Calculated properties

We ran HISS+SOC on a sheet of antimony phosphide (P-1) (thickness of 4 layers) and found that its computed energy gap is 0.00 eV.
When LaScTiRuO6 (R3) is calculated with HSE, the computed energy gap is 2.68 eV.
When ordered Mg0.4Cd0.1Hg0.5S0.2Se0.8 (Pm) is calculated with HSE, the computed energy gap is 0.98 eV.
When titanium dichloride (R3m) is calculated with r2SCAN+D3(BJ), the computed energy gap is 0.90 eV.
We ran HSEsol on TiW3(010) (Immm) (4.4 Å slab) and found that its computed energy gap is 0.00 eV.
We ran HSE on BaAs3(110) (P2_1/c) (9.9 Å slab) and found that its computed energy gap is 0.00 eV.
We ran LDA on Pb3SnSe4 (P4/mmm) and found that its computed energy gap is 0.00 eV.
We ran HSE on Y3Sc2(001) (C2/c) (8.3 Å slab) and found that its computed energy gap is 0.00 eV.
We ran HSE on TiTa8 (I4/mmm) and found that its computed energy gap is 0.00 eV.
When Y2MnGa3(10-10) (P6_3/mmc) (14.3 Å slab) is calculated with GGA-PBEsol, the computed energy gap is 0.00 eV.
We ran HSE on the (110) surface of AcOH (F-43m) (4.1 Å film) and found that its computed energy gap is 3.96 eV.
We ran HSE on TiPd2(001) (I4/mmm) (8.6 Å slab) and found that its computed energy gap is 0.00 eV.
When a (11-20) film of IrCo2Ni (about 8 Å thick, with Ru for the outermost Co) is calculated with HSE, the computed energy gap is 0.00 eV.
When ordered Hf2TiSi1.5Ge0.5 (Amm2) is calculated with optB88-vdW, the computed energy gap is 0.00 eV.
We ran HSE on Ti2Al(10-10) (P6_3/mmc) (7.8 Å slab) and found that its computed energy gap is 0.00 eV.
When the (11-20) surface of MgSnO3 (R3c) (5.3 Å film) is calculated with HSEsol, the computed energy gap is 2.96 eV. As measured, MgSnO3 (phase not stated) has an optical gap of 3.38 eV (film, direct allowed, spray-deposited from 1:1 Mg:Sn solution, annealed at 500 C, Tauc plot).
When the (010) surface of V3C (Pnma) (6.5 Å film) is calculated with HISS, the computed energy gap is 0.00 eV.
We ran TASK on a sheet of ordered BiSbS1.5Te1.5 (P2/m) (1 layer thick) and found that its computed energy gap is 0.75 eV.
When LaYNiCu (Amm2) is calculated with r2SCAN-L, the computed energy gap is 0.00 eV.
We ran HISS on ordered Cd0.4Zn0.6S0.2Se0.8(100) (C2) (13.7 Å slab) and found that its computed energy gap is 2.13 eV.
When ScGeSb (P4/nmm) is calculated with GGA-PBEsol, the computed energy gap is 0.00 eV.
We ran HSE on MgZrPdCu(110) (F-43m) (13.6 Å slab) and found that its computed energy gap is 0.00 eV.
We ran HSE on Ba2InO3Cl(100) (P4/nmm) (10.5 Å slab) and found that its computed energy gap is 2.91 eV.
When ZrFeSb(10-10) (P6_3mc) (11.2 Å slab) is calculated with HSE, the computed energy gap is 0.00 eV.
We ran HSE on Ru2Pt3 (R-3m) and found that its computed energy gap is 0.00 eV.
When ordered Cd0.5Hg0.5Se0.5Te0.5(11-20) (R3m) (4.5 Å slab) is calculated with HSEsol, the computed energy gap is 2.20 eV.
When RbCa2Cl5(100) (Immm) (10.5 Å slab) is calculated with GGA-PBEsol, the computed energy gap is 4.24 eV.
We ran HSE on Ba2Se3(001) (P-1) (19.5 Å slab) and found that its computed energy gap is 2.47 eV.
We ran HISS on NbPt2(110) (I4/mmm) (9.6 Å slab) and found that its computed energy gap is 0.00 eV.
When the (110) surface of Fe3PtPd2 (Pmmm) (6.5 Å film) is calculated with BEEF-vdW, the computed energy gap is 0.00 eV.
We ran vdW-DF2 on Sb2AsTeSe (C2/m) and found that its computed energy gap is 0.00 eV.
When Rb2ZrCl4Br2(010) (C2/m) (7.2 Å slab) is calculated with HSEsol, the computed energy gap is 4.58 eV. In experiments on bulk Rb2ZrCl4Br2 (alloy, Fm-3m), the optical gap is 3.78 eV (optical band gap).